The (11-20) surface of akimotoite (magnesium metasilicate) (7.1 Å slab) was studied in r²SCAN, where its electron affinity (EA) equals 2.69 eV. The (010) surface of rubidium copper bromide (RbCuBr3) in Pbcn (6.1 Å slab) was studied in GGA-PBEsol (remark: not the ground state), where its electron affinity (EA) equals 4.84 eV. Within vdW-DF-cx, a (11-20) slab of lanthanum lutetium oxide (≈8-Å-thick layer, indices in the ordered crystal's lattice basis) is found to have an electron affinity (EA) of 1.72 eV. Experiment gives the (10-10) surface of ZnO (P63mc) an electron affinity of 4.6 eV (single crystal, (10-10) face, sputtered and annealed, extrapolated to time zero after annealing, ARUPS). The (10-10) surface of wurtzite ZnO in P63mc (11.2 Å film) was studied in GGA-PBEsol, where its electron affinity (EA) equals 5.00 eV. Within GGA-PBEsol, the (001) surface of zirconium orthogermanate in I4_1/a (10.5 Å slab) is found to have an electron affinity (EA) of 3.77 eV. The (11-20) surface of AuInSeTe in R3m (9.1 Å slab) was studied in GGA-PBE, where its electron affinity (EA) equals 4.49 eV. As measured, Si3N4 (amorphous) has an electron affinity of 2.1 eV. The (0001) surface of β-trisilicon tetranitride (4.4 Å slab) was studied in GGA-PBE, where its electron affinity (EA) equals 4.59 eV. A 2D sheet of InGaSeTe in P3m1 (3L) was studied in PBE+D3(BJ) (remark: doubtful), where its electron affinity (EA) equals 4.49 eV. When TiO2 (phase not stated) is measured, the electron affinity is 4 eV. The (100) surface of TiO2(B) in C2/m (11.7 Å film) was studied in GGA-PBE, where its electron affinity (EA) equals 4.72 eV. The (100) surface of hafnium titanate in P-42_1m (7.0 Å slab) was studied in GGA-PBE, where its electron affinity (EA) equals 4.99 eV. A sheet of PbSnS2 was studied in GGA-PBE (remark: doubtful), where its electron affinity (EA) equals 2.65 eV. Within GGA-PBEsol, the (110) surface of indium aluminum gallium arsenide (InAlGaAs3) in C222_1 (5.5 Å slab) is found to have an electron affinity (EA) of 4.18 eV. The (010) surface of gallium aluminum selenide (GaAlSe3) in Cc (13.7 Å slab) was studied in HSE06@PBE, where its electron affinity (EA) equals 4.27 eV. Within PBE+D3(BJ), a 2D sheet of Mg2SiSe6S in R3 (2L) (remark: doubtful) is found to have an electron affinity (EA) of 4.94 eV. A 2D sheet of indium(II) telluride in P-6m2 (1 monolayer) was studied in PBE+D3(BJ), where its electron affinity (EA) equals 3.80 eV. Experimentally, CdTe (F-43m) has an electron affinity of 4.28 eV. The (110) surface of zinc-blende cadmium(II) telluride in F-43m (9.3 Å slab) was studied in GGA-PBEsol, where its electron affinity (EA) equals 3.83 eV. The (11-20) surface of gallium aluminum nitride (GaAlN2) in R3m (7.8 Å slab) was studied in GGA-PBE, where its electron affinity (EA) equals 3.68 eV. A 2D sheet of copper indium ditelluride in P-4m2 (5L) was studied in PBE+D3(BJ), where its electron affinity (EA) equals 4.18 eV. A 2D sheet of WSeTe in Pm (1 monolayer) was studied in HSE06@PBE, where its electron affinity (EA) equals 3.26 eV. A 2D sheet of 1T-hafnium(IV) sulfide (1 monolayer) was studied in HSE06@PBE, where its electron affinity (EA) equals 4.71 eV. Experimentally, SiO2 (amorphous) has an electron affinity of 0.9 eV (298 K). Within HSE06@PBE, the (0001) surface of α-quartz silicon(IV) oxide in P3_221 (7.3 Å slab) is found to have an electron affinity (EA) of 4.34 eV. Within HSE06@PBE, a 2D sheet of gallium monotelluride is found to have an electron affinity (EA) of 3.23 eV. Within GGA-PBEsol, the (010) surface of hafnium tin oxide (HfSnO4) in Cmmm (10.2 Å slab) is found to have an electron affinity (EA) of 5.65 eV. Within PBE+D3, the (010) surface of magnesium zinc oxide (MgZnO2) in Cm (6.5 Å slab) is found to have an electron affinity (EA) of 3.67 eV. Within DFT-LDA, a 2D sheet of Mo2SSe3 in C2/m (1 monolayer) (remark: doubtful) is found to have an electron affinity (EA) of 4.25 eV. Within LAK, a 2D sheet of Sc2Ge2S5 in P-3m1 (2L) is found to have an electron affinity (EA) of 4.76 eV. A 2D sheet of H2Al2S3O was studied in r2SCAN+D3(BJ)-ATM (remark: doubtful), where its electron affinity (EA) equals 2.71 eV. The (010) surface of indium gallium aluminum arsenide (In2GaAlAs4) in Cm (10.4 Å slab) was studied in r²SCAN, where its electron affinity (EA) equals 4.14 eV. Within r²SCAN, a 2D sheet of Sn2SSe in Pmc2_1 (2L) (remark: doubtful) is found to have an electron affinity (EA) of 3.46 eV. The (001) surface of GeSiO4 in P2_1/c (7.0 Å slab) was studied in PBEsol+D3(BJ), where its electron affinity (EA) equals 4.22 eV. As measured, GaSe (phase not stated) has an electron affinity of 3.35 eV. Within HSE06@PBE, a sheet of GaSe in P-6m2 (4 layers) is found to have an electron affinity (EA) of 3.73 eV. Within GGA-PBEsol, a 2D sheet of molybdenum(IV) selenide is found to have an electron affinity (EA) of 3.95 eV.